Computed values

vacancy-ordered double perovskite cesium hexaiodoplatinate(IV), (111)-oriented surface, thickness t = 13.0 Å by DFT-PBE => calculated min. direct gap 0.825 eV [experimental value: bulk Cs2PtI6 (Fm-3m): optical gap = 1.3 eV (powder, UV-vis-NIR with integrating sphere)]
Hg2 Se1 Te2 Zn1 (No. 44), (100)-oriented surface, thickness t = 8.8 Å by DFT (LDA) => γ$_{surf}$ 0.32 J/m^2
Ag2 Ba1 S4 Sn1 (No. 23), iron incorporated on the tin sublattice (Fe$_{Sn}$), 1 in every 4 substituted by DFT-PBEsol => substitution energy E$_{sub}$ 0.97 eV
C5 Nb1 Ta2 Ti2 (No. 160) by TPSS => electronic DOS in a window of about ±0.4 eV centered on the Fermi energy 0.305 states/eV per atom
Ag3 As1 Ca3 Sb2 (No. 189) by DFT-PBEsol => ΔE$_f$ -0.73 eV atom⁻¹
phi-AgIn$_2$ by DFT-PBE => electronic DOS in a window of about ±0.4 eV centered on the Fermi energy 0.420 states/eV per atom
alumotantite (aluminum orthotantalate), (010)-oriented surface, thickness t = 5.6 Å by DFT-r2SCAN => γ$_{surf}$ 0.99 J/m^2
Ga4AlAs5 (Imm2), (100) surface, 8.1 Å film by HSE06@PBE => calculated min. direct gap 1.689 eV [experimental value: Al0.2Ga0.8As (alloy, F-43m): band gap = 1.7 eV (film, host layers of quantum well solar cell)]
anatase-type zirconium(IV) oxide, (001)-oriented surface, thickness t = 5.3 Å by DFT-PBEsol => ionization energy 5.94 eV
2H-molybdenum(IV) telluride (No. 194) by DFT-HSE06 => calculated largest eigenvalue gap in the neighborhood of the Fermi level 1.148 eV, calculated HOMO-LUMO energy gap ΔE$_{HL}$ 1.148 eV [experimental value: band gap = 1.0 eV (2H)]
Ba2 O9 Sr1 Ti3 (No. 25), neutral oxygen-site vacancy (V$_{O}$) (site 5 of 6), supercell size: 30 atoms by DFT-PBE => mean radial displacement of the defect's first coordination shell (positive outward) 0.108 Å, displacement d$_{max}$ of the most displaced host atom 0.123 Å
Ge4 Pb1 Si4 Sn3 (No. 8) by DFT-PBEsol => ΔE$_f$ 0.13 eV atom⁻¹
Pb1 S2 Zn1 (No. 8), (010)-oriented surface, thickness t = 7.5 Å by DFT-r2SCAN (remark: doubtful: the cells may differ in a second way, such as a distortion that only some of them made, so their differences needn't come from the stated change) => ionization energy 5.47 eV
TlI (thallium monoiodide) (No. 139), neutral interstitial thallium (Tl$_{i}$), biaxial ε$_∥$ = +1% on (001), 32 atoms/cell by DFT-PBE => displacement d$_{max}$ of the most displaced host atom 0.332 Å
Bi1 Ga2 P1 (No. 160), (11$\bar{2}$0)-oriented surface, thickness t = 8.4 Å by DFT-PBEsol => electron affinity χ 3.89 eV
TaWTe4 (P-6m2), under -3% of biaxial strain in the (0001) plane by revPBE (remark: doubtful) => electronic DOS in a window of about ±0.4 eV centered on the Fermi energy 0.495 states/eV per atom
Ag1 Cu1 La2 Se4 (No. 28) by DFT-HSE06 => calculated bandgap 1.76 eV
Cd4TeSe2S (P-42m) by PBEsol+D3(BJ) => speed of sound (longitudinal, polycrystalline) 3.631 km s⁻¹, polycrystalline transverse sound velocity 1.589 km s⁻¹, Debye temperature from elastic wave velocities 176.3 K
GaAl5P6 (P3m1), neutral Al vacancy (site 3 of 5), 36-atom cell, from the pure elements by DFT-r2SCAN (remark: doubtful: it includes the strain energy of another functional's geometry) => energy of formation 5.62 eV
Bi1 S1 Sb3 Se2 Te3 (No. 8) by HSE06@PBE (remark: doubtful: the step to a band edge, which was taken from another method's bands, may not hold here) => calculated bandgap 0.00 eV
FePd (R-3m), (11-20) surface, 9.5 Å film by DFT-PBE => γ$_{surf}$ 1.63 J/m^2
Ag1 Co1 Cu1 Rh1 (No. 1) by DFT-r2SCAN => electronic DOS in a window of about ±0.4 eV centered on the Fermi energy 0.592 states/eV per atom, spin polarization near the Fermi level -42.42 %, highest spin magnetic moment among all atomic sites 2.156 μB
Hf2Ta3C5 (Immm), (010) surface, 4.5 Å film by DFT-PBE => vacuum work function 3.33 eV
In2 N5 Sc3 (No. 71), (010)-oriented surface, thickness t = 6.9 Å by DFT-PBE (remark: doubtful: it includes the strain energy of another functional's geometry) => γ$_{surf}$ 0.83 J/m^2